DFT results

Compound & Symmetry & Case & measured & Functional & Remark & Result \\
\hline
BaCs$_2$Sn$_2$Te$_4$ & C2/m, #12 & - & - & r2SCAN & - & mean atomic volume 43.1 Å³/atom \\
Cd$_2$MgTe$_4$Zn & Pmm2, #25 & - & - & PET-MAD-S 1.6+D3(BJ) (machine-learned potential) & - & compression modulus 41 GPa \\
Rb2SeSO5 & P1 & - & - & r2SCAN+rVV10 & - & formation energy -1.54 eV/atom \\
HfMo$_2$O & Cmmm, #65 & - & - & HSE06 & - & mean atomic volume 14.4 Å³/atom \\
CaHOF & R3m & +0.8% biaxial strain in the (0001) plane & - & PBEsol & without LO-TO splitting & highest phonon wavenumber at q = 0 (without LO–TO splitting) 3442 cm^-1 \\
CsNaHgSe2 & I-4m2 & - & - & HSE06 & - & mean atomic volume 31.3 Å³/atom \\
CaIn$_2$O$_4$ & Fd$\bar{3}$m, #227 & under biaxial strain of -3.6% in the (001) plane, other dimensions fixed & unstrained CaIn2O4 (orthorhombic, Pnma): band gap = 3.88 eV (powder, diffuse reflectance) & DD-RSH-CAM & - & theoretical energy band gap 5.44 eV \\
GaAl2As3 & I-4m2 & - & - & r2SCAN & without LO-TO splitting & highest phonon wavenumber at q = 0 (without LO–TO splitting) 394 cm^-1 \\
GaSSe & Pmna, #53 & - & - & HSE06 & - & theoretical energy band gap 2.23 eV \\
Cu$_2$S$_2$SiTe & Imm2, #44 & - & - & PBEsol & - & highest Gamma-point phonon wavenumber of the calculated cell 515.0 cm^-1 \\
B$_2$Mo & I4$_1$/amd, #141 & - & B2Mo (hexagonal, P6/mmm): resistivity = 45 μΩ cm; B2Mo (phase not stated): resistivity = 45 μΩ cm (293 K) & PBEsol & - & lowest ω$_{opt}$(Γ) (< 0 if imaginary) 154.5 cm^-1; 300 K lattice-scattering resistivity in the basal plane 20.87 uOhm cm; c-axis resistivity due to electron-phonon scattering at room temperature 43.51 uOhm cm; λ$_{ep}$ 1.202; mean free path l$_e$ of conduction electrons at room temperature 2.711 nm \\
GaRu$_4$Sc$_2$Zn & P4/mmm, #123 & - & - & r2SCAN & - & mean atomic volume 14.8 Å³/atom \\
CuZn6 & Fm-3m & - & - & PBEsol & without LO-TO splitting & highest phonon wavenumber at q = 0 (without LO–TO splitting) 246 cm^-1 \\
NaNiO$_2$ & P2$_1$/c, #14 & sheared by +4.5% between the [100] and [010] axes & unstrained NaNiO2 (monoclinic Jahn-Teller distorted layered structure, C2/m): ordered moment = 1 μB (powder, for Ni, neutron diffraction) & PBEsol & - & density of states within about 0.2 eV of the Fermi energy 0.200 states/eV per atom; spin polarisation near the Fermi level 94.74 %; largest atomic spin magnetic moment 0.723 μB; E(ε) − E(0) 3.390 meV/atom; shearing stress 2.467 GPa \\
Fe$_2$PSiY & I4mm, #107 & - & - & LDA & doubtful: it includes the strain energy of another functional's geometry & formation energy -1.06 eV/atom \\
Sr2AlNbO6 & Fm-3m & - & - & PBEsol & - & formation energy -3.10 eV/atom \\
Cd$_7$S$_2$Se$_2$Te$_3$ & R3m, #160 & - & - & Stillinger-Weber (force field) & - & VRH shear modulus G 25.93 GPa; Young's modulus (Voigt–Reuss–Hill average) 66.07 GPa; stiffness matrix element C11 82.84 GPa; stiffness matrix element C12 30.84 GPa; stiffness matrix element C13 29.65 GPa; stiffness matrix element C33 93.00 GPa \\
AsBa$_2$Cs$_2$Sb & P4mm, #99 & at p = 1 GPa & - & HSE12 & - & theoretical smallest valence-to-conduction band gap at the same k-point 1.871 eV \\
barium nickel trioxide & P6$_3$mc, #186 & uniaxial strain ε = +0.8% along [1$\bar{1}$00] & - & PBEsol & doubtful & ε$_∞$ (isotropic average) 6.310; static refractive index n(0) averaged over directions 2.512 \\
AgAu$_3$Cs$_6$I$_2$ & I4mm, #107 & - & - & PBEsol & - & compression modulus 13 GPa \\
MgTe & R$\bar{3}$m, #166 & under biaxial strain of +1% in the (0001) plane, other dimensions fixed & unstrained MgTe (phase not stated): band gap = 3.49 eV & rev-vdW-DF2 & - & theoretical energy band gap 1.95 eV \\
CaCu$_4$Zn$_2$ & I4/mmm, #139 & - & - & PBEsol & - & bulk resistivity at room temperature 10.7 uOhm cm \\
F$_4$HgSr & P4/mmm, #123 & - & - & BLYP & - & formation energy -3.14 eV/atom \\
LuHOSe & P21/m & - & - & PBEsol & - & mean atomic volume 15.4 Å³/atom \\
Ag$_2$I$_4$Zn & I$\bar{4}$, #82 & - & - & PBEsol & - & electron effective mass 0.21 m_e \\
B19 IrMo & - & -3% axial strain in the [001] direction & - & MVS & - & density of states within about 0.2 eV of the Fermi energy 0.625 states/eV per atom; avg. Fermi velocity v$_F$ 6.287 10⁵ m/s \\
BaBiNiO$_6$ & P312, #149 & - & - & TM & - & formation energy -1.24 eV/atom \\
P$_2$ScTi & R$\bar{3}$m, #166 & at p = 20 GPa & - & HSE06 & - & theoretical energy band gap 0.00 eV \\
BiIn$_2$LaS$_3$Te & Pm, #6 & - & - & PET-OMat-S (machine-learned potential) & - & formation energy -0.84 eV/atom \\
h-BN & P6$_3$/mmc, #194 & sheared by +1.5% between the [1$\bar{1}$00] and [0001] axes & unstrained BN (hexagonal, P63/mmc): highest zone-centre phonon = 1370 cm⁻¹ (Lorentz oscillator parameters from literature infrared data) & GFN1-xTB (tight binding) & doubtful: the differences between the cells may be largely numerical noise or rounding; without LO-TO splitting & highest phonon wavenumber at q = 0 (without LO–TO splitting) 1255 cm^-1 \\
NbPt2S3Se3 & P3m1 & - & - & rVV10 & - & lowest ω$_{opt}$(Γ) (< 0 if imaginary) 26.05 cm^-1 \\
MgO$_3$Zn$_2$ & P$\bar{3}$m1, #164 & - & - & r2SCAN & - & formation energy -2.05 eV/atom \\